DFT results

According to rev-vdW-DF2, tetragonal YAlTe3 (I-4m2) has a magnetic moment per atom of 0.0 μB per atom.

At the rev-vdW-DF2 level, tetragonal La2AsP2 (P4/nmm) shows a magnetic moment per atom of 0.0 μB per atom.

At the HSE level, monoclinic NaLiSiO3 (Cc) shows a volume of 11 A^3/atom.

At the r²SCAN+rVV10 level, tetragonal KF·2H2O (P4mm) shows a computed band gap of 6.1 eV.

According to r²SCAN, monoclinic Ca2TiReO6 (P2_1/c) has a magnetic moment per atom of 0.0 μB per atom.

According to r²SCAN+rVV10, MnIBr (P3m1) has an E_form of -1.0 eV/atom.

According to r²SCAN+D4, orthorhombic ClO2F (P2_12_12_1) has an E_form of -0.3 eV/atom.

At the r²SCAN level, tetragonal Sc2SnH2 (I4/mmm) shows a shear modulus μ of 48 GPa and a modulus of elasticity of 122 GPa.

According to r²SCAN+U+rVV10, triclinic VBr3 (P-1) has a maximum spin polarization of the current over all directions of 0.0 %, a maximal altermagnetic spin-splitting energy of 0.00 eV and an average altermagnetic spin splitting of 0.000 eV.

As measured, Na0.5Bi0.5TiO3 (alloy, rhombohedral perovskite, R3c) has a density of 6.01 g/cm³ (ceramic, X-ray density, powder XRD Rietveld). According to r²SCAN+rVV10, NaBiTi2O6 (P4mm) has a crystallographic density D_x of 5.75 g/cm³ and a cohesive energy per atom of 5.75 eV/atom.

At the r²SCAN+rVV10 level, trigonal CrZr3O9 (P-3) shows a computed band gap of 3.2 eV.

According to r²SCAN, hexagonal NaPt6TlB2 (P6/mmm) has a volume of 15 A^3/atom.

At the r²SCAN level, orthorhombic ScCoSi (Pnma) shows a shear modulus μ of 89.9 GPa.

In experiments on Ni3Al (Pm-3m), the bulk modulus is 165 GPa (powder, energy-dispersive XRD in diamond anvil cell). According to r²SCAN, gamma′-Ni3Al has a K_0 of 203 GPa.

According to r²SCAN, hexagonal CaHgSn (P6_3mc) has a crystallographic density D_x of 7.56 g/cm³, an energy relative to competing phases of -58 meV atom⁻¹, a cohesive energy per atom of 2.54 eV/atom and a Fermi-level density of states of 0.115 per eV per atom.

According to GGA-PBE, tetragonal BaCrI4 (I4_1md) has a crystallographic density D_x of 4.12 g/cm³, an energy relative to competing phases of 127 meV atom⁻¹ and a cohesive energy per atom of 2.86 eV/atom.

According to GGA-PBEsol, ScVH6 (P4/mmm) has an E_form of -0.2 eV/atom.

According to r²SCAN, monoclinic Ba4NI2Cl3 (C2) has a computed dE_g/d ln V of 3.80 eV, a band gap pressure coefficient of -209.2 meV per GPa and a computed volume deformation potential of the minimum direct band gap of 3.54 eV.

At the r²SCAN+U level, cubic Ba2ZrTiO6 (Fm-3m) shows an E_form of -3.6 eV/atom.

At the rev-vdW-DF2 level, LiPbF3 (R-3) shows a magnetic moment per atom of 0.0 μB per atom.

According to HSE, cubic Ba2CdH6 (Fm-3m) has a computed minimum direct energy gap of 2.53 eV, a crystallographic density D_x of 4.79 g/cm³ and an energy relative to competing phases of 59 meV atom⁻¹.

At the r²SCAN+rVV10 level, hexagonal SrHgSn (P6_3/mmc) shows a shear modulus μ of 26 GPa and a modulus of elasticity of 65 GPa.

At the HSE level, cubic TlBaLaWO6 (F-43m) shows a computed band gap of 3.4 eV.

According to r²SCAN+U, Li2SnO3 (C2/m) has a computed band gap of 4.1 eV.

At the constrained RPA (on r²SCAN's bands without spin) level, orthorhombic Cs2CrI4 (Cmce) (bands: r2scan) shows a U_cRPA (frontier d bands) of 3.6 eV, a constrained-RPA Hund's rule coupling in the frontier d manifold of 0.41 eV, a frontier d-band interaction-to-bandwidth ratio U/W (cRPA) of 1.26 and a ratio of the intersite electron-transfer energy cost to the hopping-induced orbital broadening of 1.25.

At the r²SCAN level, tetragonal Cu2ZnCl4 (I-4) shows a magnetic moment per atom of 0.0 μB per atom.

In the lab, LiBaZr2F11 (I4/m) shows a volume of 12.59 Å³/atom (293 K, diffraction). At the r²SCAN level, monoclinic LiBaZr2F11 (C2/m) shows a volume of 16 A^3/atom.

According to r²SCAN+rVV10, rhombohedral PbHfO3 (R3m) has an E_form of -2.8 eV/atom.

According to r²SCAN+rVV10, rhombohedral LiCuCr2Se4 (R3m) has a computed minimum direct energy gap of 0.84 eV.

According to the Wannier-Mott model (on r²SCAN's masses and permittivity), tetragonal Cu2CdHfTe4 (P-42m) has an excitonic binding energy E_B from the Mott–Wannier model of 0.080 eV and an effective Bohr radius of the Mott-Wannier exciton of 12.2 Å.

According to r²SCAN, ThMnCuGe2 (I-4m2) has a largest site-resolved magnetic moment of 3.50 μ_B, a magnetization of 0.45 T, a magnitude of the spin polarization at the Fermi level of 30 % and an energy of the lowest non-ferromagnetic order relative to the ferromagnetic state of 16 meV per magnetic atom.

At the r²SCAN+U level, KFeSn3O8 (Cm) shows a magnetic moment per atom of 0.0 μB per atom.